Calculated properties

RbBaAs (P4/nmm) by r2SCAN → m_e* 0.29 m_e
CaPbMo₂O₈ (I4̄) by G0W0+BSE → E_b^exc of the direct-exciton ground state 0.835 eV, first bright exciton energy E_X 4.273 eV, n_BSE(589 nm) 2.218
TiNbVN₃ (Cm) by r2SCAN → DOS within ~0.2 eV of E_F 0.573 states/eV per atom, Drude plasma energy ħω_p averaged over directions 2.972 eV, bulk resistivity × MFP, directional mean 14.32 10⁻¹⁶ Ω m²
Ag8Al (I4/mmm), +3% biaxial strain in the (110) plane by r2SCAN → lowest zone-centre optic mode frequency (negative when imaginary) 68.49 cm-1
monoclinic Ga₂S₃ (Cc), -1.2% biaxial strain in the (001) plane by r2SCAN (remark: without LO-TO splitting) → highest Γ-point phonon frequency 408 cm-1 [experimental value: unstrained Ga2S3 (Cc): highest zone-centre phonon = 407 cm⁻¹ (powder, Raman scattering)]
CdZn₂S₂Se (C222), +1% biaxial strain in the (001) plane by PBEsol → lowest zone-centre optic mode frequency (negative when imaginary) 30.30 cm-1
Ba₂Sc₂AsP (Imma) by r2SCAN → DOS within ~0.4 eV of E_F 0.877 states/eV per atom, highest Gamma-point phonon wavenumber of the calculated cell 300.0 cm-1, excess enthalpy over a mechanical mixture of P4/nmm BaScAs and P4/nmm BaScP 1.912 meV per atom
NiAs-type NbS (P6₃/mmc), +1.5% biaxial strain in the (10-10) plane by HSE06 → calculated E_g 0.00 eV
K4OCl2 (I4/mmm) by N12 (remark: without LO-TO splitting) → highest Γ-point phonon frequency 299 cm-1
Mg2SnSiN4 (I-42m), -3% uniaxial strain along [100] by r2SCANh → calculated minimum vertical band gap 3.088 eV
MgCdPd3Si (R3m), +0.8% uniaxial strain along [1-100] by MACE-MPA-0 (machine-learned potential) → energy relative to the unstrained structure 0.424 meV per atom, stress along the uniaxial loading direction (positive for tension) 1.029 GPa
V₂In₂N (R3̄m) by r2SCAN → ΔE_f -0.53 eV per atom
hexagonal LiO (P63/mmc), -1% uniaxial strain along [11-20] by PBEsol → volume per atom 7.9 Å³ per atom [experimental value: unstrained LiO (P63/mmc): volume = 8.37 Å³/atom (diffraction)]
Li₇TaO₆ (R3), -2.25% biaxial strain in the (11-20) plane by r2SCAN+SOC → energy relative to the unstrained structure 5.814 meV per atom, mean in-plane stress σ_∥ (positive = tensile) -4.545 GPa
rhombohedral perovskite KNbO₃, -1% biaxial strain in the (11-20) plane by AM05 → volume per atom 13.1 Å³ per atom [experimental value: unstrained KNbO3 (P4mm): volume = 12.98 Å³/atom (diffraction)]
SrYAuSTe₂ (Cmcm) by PET-OMAD-S+D3(BJ) (machine-learned potential) → bulk modulus B_0 57 GPa